DFT results

r²SCAN run on MnGaAl (Amm2) finished: atomic volume = 16 Å³/atom
r²SCAN run on AlSe3Si (#162) finished: atomic volume = 24 Å³/atom
r²SCAN run on HgNa2O2 (#139) finished: atomic volume = 15 Å³/atom; vs measured: volume = 15.49 Å³/atom (diffraction)
r²SCAN run on Ca3Ga2P4 (C2/c) finished: atomic volume = 22 Å³/atom
HSE06 run on NdMoO4 (C2/c) finished: atomic volume = 13 Å³/atom
r²SCAN run on BBe2Co3 (#65) finished: atomic volume = 8 Å³/atom
HSE06+D3 run on LaI2Br (Cmcm) finished: atomic volume = 35 Å³/atom
r²SCAN run on Ir2O7Y2 (#227) finished: atomic volume = 12 Å³/atom
r²SCAN run on AgCa2Ga3 (#8) finished: atomic volume = 21 Å³/atom
r²SCAN run on δ-NTa finished: atomic volume = 11 Å³/atom; vs measured: NTa (P6/mmm): volume = 11.31 Å³/atom (diffraction)
r²SCAN run on Ca9O2Pb3 (#164) finished: atomic volume = 25 Å³/atom
r²SCAN run on NiV8 (#139) finished: atomic volume = 13 Å³/atom
r2SCANh run on O12RaSr3Zr4 (#107) finished: atomic volume = 14 Å³/atom
HSEsol run on rhombohedral Al4C3 finished: atomic volume = 11 Å³/atom; vs measured: volume = 11.42 Å³/atom (diffraction)
r2SCAN+rVV10 run on Bi8Se3 (#166) finished: atomic volume = 32 Å³/atom
r²SCAN run on MoNi4 (I4/m) finished: atomic volume = 11 Å³/atom; vs measured: volume = 11.66 Å³/atom (diffraction)
HSE06 run on MgMo2O4 (#216) finished: atomic volume = 11 Å³/atom
r²SCAN run on Sn2Ti (#70) finished: atomic volume = 21 Å³/atom
r²SCAN run on Ca5(PO4)3F (P63/m) finished: atomic volume = 12 Å³/atom; vs measured: volume = 12.47 Å³/atom (diffraction)
rev-vdW-DF2 run on EuGe2-type CaSi2 finished: atomic volume = 21 Å³/atom; vs measured: volume = 22.25 Å³/atom (diffraction)
r2SCAN+rVV10 run on B3 BeS finished: atomic volume = 14 Å³/atom
r2SCAN+rVV10 run on 1T-S2Ti finished: atomic volume = 19 Å³/atom; vs measured: volume = 18.96 Å³/atom (diffraction)
r²SCAN run on BaRh2B2 (I4/mmm) finished: atomic volume = 17 Å³/atom; vs measured: volume = 17.24 Å³/atom (diffraction)
r²SCAN run on Pr3GaSi3 (Imm2) finished: atomic volume = 23 Å³/atom
rev-vdW-DF2 run on Li2N2Zr (#164) finished: atomic volume = 10 Å³/atom
vdW-DF-cx run on stannite CuInS4Zn2 (#121) finished: atomic volume = 20 Å³/atom
r²SCAN run on Mg2Zr (#139) finished: atomic volume = 22 Å³/atom
r²SCAN run on Ti4Mn3Pt (Pmmm) finished: atomic volume = 14 Å³/atom
r2SCAN+rVV10 run on anti-Ruddlesden-Popper Sr4Sb2O (I4/mmm) finished: atomic volume = 30 Å³/atom
r2SCAN+U run on Cu3MgO14V4 (#1) finished: atomic volume = 13 Å³/atom
r²SCAN run on ZnAl4As4Se (R3m) finished: atomic volume = 23 Å³/atom
r²SCAN run on Co2FeMn (#225) finished: atomic volume = 11 Å³/atom